Simulation summary

orthorhombic Fe₂NiB₃ (Cmcm, no. 63) / GGA-PBE / volume per atom: 7.9 Å3/atom
spinel CdCr2S4 (Fd-3m), spins alternating (001) planes / GGA-PBE / volume per atom: 19.5 Å3/atom [lab value: CdCr2S4 (Fd-3m): volume = 19.05 Å³/atom (diffraction)]